Calculated properties

CuO [P42/mmc, #131], under biaxial strain of -1.2% in the (001) plane; WC; volume 10.6 Å³ per atom [lab value: unstrained CuO (C2/c): volume 10.13 Å³/atom (diffraction)]
ordered chalcopyrite ZnSnP2, under biaxial strain of +1.6% in the (100) plane; PET-OMAD-S+D3(BJ) (machine-learned potential); volume 21.9 Å³ per atom
ordered Hf0.5Zr0.5O2 [Pc, #7], +1% uniaxial strain parallel to [100]; DFT-r2SCAN; volume 11.7 Å³ per atom
Sc2GaPAs2 [P-6m2, #187]; DFT-PBEsol; volume 24.6 Å³ per atom
Hg4S2SeTe [P1, #1], Cm ordered phase, 46% dissimilar pairs; PET-OMat-S (machine-learned potential); volume 30.3 Å³ per atom
GeSi2N4 [P21/m, #11], under biaxial strain of +1% in the (010) plane; DFT-PBEsol; volume 11.3 Å³ per atom
Al2CS [P3m1, #156]; DFT-PBEsol; volume 15.4 Å³ per atom
Ba2ZrTiO6 [P4mm, #99]; MACE-MPA-0 (machine-learned potential); volume 14.5 Å³ per atom
GeBi2Te4 [I-4m2, #119]; DFT-PBEsol; volume 32.4 Å³ per atom [lab value: GeBi2Te4 (R-3m): volume 29.61 Å³/atom (diffraction)]
Na3Li2CoF8 [R-3m, #166]; PBE+U; volume 12.8 Å³ per atom
ordered Sn0.25Si0.75 [R3m, #160], under biaxial strain of +4.5% in the (0001) plane; GFN1-xTB (tight binding); volume 25.8 Å³ per atom
Ti4CN3 [C2/m, #12], -0.8% uniaxial strain parallel to [100]; PET-OMat-S (machine-learned potential); volume 9.7 Å³ per atom
ordered Ge1.5Si1.5N4 [P-6, #174], under biaxial strain of -1% in the (0001) plane; DFT-PBEsol; volume 11.2 Å³ per atom
LaSc2N3 [P-3m1, #164]; DFT-r2SCAN; volume 13.6 Å³ per atom
Lu4Ti3O12 [R-3, #148], at 4 gigapascals; DFT-r2SCAN; volume 10.9 Å³ per atom
Sr5As3H [P63/mcm, #193]; PET-OMAD-S (machine-learned potential); volume 26.5 Å³ per atom [lab value: volume 27.93 Å³/atom (diffraction)]
Ga2AlN3 [Immm, #71], -1% uniaxial strain parallel to [001]; CHGNet 0.3.0 (machine-learned potential); volume 9.4 Å³ per atom
AgNiAsCl [R3m, #160]; DFT-PBEsol; volume 17.3 Å³ per atom
Cu2NiSn [Cmcm], -0.5% biaxial strain in the (001) plane; DFT (LDA); volume 12.8 Å³ per atom [lab value: unstrained Cu2NiSn (Fm-3m): volume 13.26 Å³/atom (diffraction)]
Bi4Sb2Te9 [C2/m, #12]; PBE+D3(BJ); volume 33.0 Å³ per atom
CuPt-ordered In0.5Ga0.5P [R3m, #160], at 1.5 gigapascals; MACE-MPA-0 (machine-learned potential); volume 23.4 Å³ per atom
Pb2FeTaO6 [Fm-3m, #225], FM spin arrangement; DFT-r2SCAN; volume 12.8 Å³ per atom
Ti2MoN3 [Immm, #71]; DFT-PBE; volume 9.8 Å³ per atom
Al7Ga2P3As6 [Cm], -4.5% uniaxial strain along [100]; DFT-PBEsol; volume 21.5 Å³ per atom